We ran TM on hexagonal BaZrAs₂ (P6₃/mmc) and found that its volume is 26.1 Å³/atom.
We ran DFT-PBEsol on hexagonal SrNiS₃ (P6₃/mmc) and found that its volume is 19.2 Å³/atom.
We ran r2SCAN-L on tetragonal MoGe₂ and found that its volume is 15.3 Å³/atom. As measured, MoGe2 (Pnma) has a volume of 15.65 Å³/atom (diffraction).
We ran r2SCAN+rVV10 on monoclinic PbSnSSe (Cm) and found that its volume is 26.7 Å³/atom.
We ran PET-OMAD-S (machine-learned potential) on HfZrRh2Pd2Ag2 (Pmmm) (1 + 1 superlattice) and found that its volume is 15.8 Å³/atom.
We ran MS2 on rhombohedral PtAuAg₂ (R3̄m) (1 + 1 superlattice) and found that its volume is 16.2 Å³/atom.
When W3Au (Pm-3n) is calculated with DFT (r2SCAN), the volume is 16.0 Å³/atom.
When Rh2AlIn (P-3m1) (3 + 3 superlattice) is calculated with MACE-MPA-0 (machine-learned potential), the volume is 15.3 Å³/atom.
When NaAgCdSeS (P3m1) (1 + 1 superlattice) is calculated with PET-OMAD-S (machine-learned potential), the volume is 22.3 Å³/atom.
When orthorhombic BaLaLuO₂ (Pmmn) (2 + 2 superlattice) is calculated with SevenNet-0 (machine-learned potential), the volume is 28.1 Å³/atom.
We ran DFT-PBEsol on Nb4Cr2IrRh (P4/mmm) (1 + 1 superlattice) and found that its volume is 15.0 Å³/atom.
We ran rSCAN on cubic perovskite YAlO₃ and found that its volume is 9.9 Å³/atom. As measured, YAlO3 (P63/mmc) has a volume of 12.34 Å³/atom (diffraction).